[HSE06+D3(BJ)] HfSSe in P3m1, No. 156, -1.5% isotropic strain within the (0001) plane: calculated E_g = 1.17 eV
[PBEsol+DMFT] Ge₄TaV in C2/m, No. 12, 20 GPa: calculated E_g = 0.00 eV
[r2SCAN meta-GGA] CdCo3O4 in R3m (remark: not the ground state): calculated E_g = 0.00 eV
[optB86b-vdW+U] Br₂ClFrMn in Cmcm, No. 63 (remark: not the ground state): calculated E_g = 3.13 eV
[revM11] Na2CaSnBr6 in R3: calculated E_g = 8.72 eV
[HSEsol] Au₄Hg₂La₅Y in I4mm, No. 107: calculated E_g = 0.00 eV
[HSE06 hybrid DFT] Al₂CuPt in P6̄m2, No. 187: calculated E_g = 0.00 eV
[PBE0] As₂CaZn₂ in P3̄m1, No. 164: calculated E_g = 1.86 eV
[WC] Fe₂ILiO₆ in R3, No. 146, at the lattice parameters of LiNi₂IO₆: calculated E_g = 0.74 eV
[HSE06 hybrid DFT] tin disulfide in Fd3̄m, No. 227: calculated E_g = 2.15 eV [experiment: SnS2 (CdI2 type, berndtite, P-3m1): band gap = 2.2 eV]
[HSE06+D3(BJ)] Pt₂Se₄Te₂Ti in P3̄m1, No. 164: calculated E_g = 0.00 eV
[TASK] AuBa₂P in Fm3̄m, No. 225: calculated E_g = 1.47 eV
[optB86b-vdW+U] Zn2SeS in Cm: calculated E_g = 2.06 eV
[HISS] AlCaNi₃Zn in P2/m, No. 10, uniaxially strained by -1.5% along [100]: calculated E_g = 0.00 eV
[DSH] MgS₂Zn in R3m, No. 160, biaxially strained by -4.5% in the (0001) plane, cell otherwise fixed: calculated E_g = 4.72 eV
[r²SCAN+rVV10] CrF₆GeIn in P3, No. 143, ε = +1.5% along [112̄0], all other strain components zero: calculated E_g = 2.59 eV
[HSE06 hybrid DFT] Sr2AgCd in Amm2, on the lattice of Sr2AgZn: calculated E_g = 0.00 eV
[DFT (PBEsol)] BaPtSn3 in I4mm, on the lattice of BaPtGe3: calculated E_g = 0.00 eV
[HSE12] Ge₂N₈SiSn₃ in R3m, No. 160: calculated E_g = 2.35 eV
[r²SCAN+rVV10] chalcopyrite magnesium silicon arsenide in I4̄2d, No. 122: calculated E_g = 1.45 eV [experiment: band gap = 1.83 eV]
[TASK] CdCrSn in P4/nmm, No. 129: calculated E_g = 0.00 eV
[rVV10] fluorine in R3̄m, No. 166 (remark: doubtful: two programs disagree under rVV10): calculated E_g = 2.16 eV
[HSE06 hybrid DFT] Lu₂Ni₃Ru in R3̄m, No. 166, -2.4% isotropic strain within the (101̄0) plane: calculated E_g = 0.00 eV
[HSE12s] FeTi₅ in P4/mmm, No. 123: calculated E_g = 0.00 eV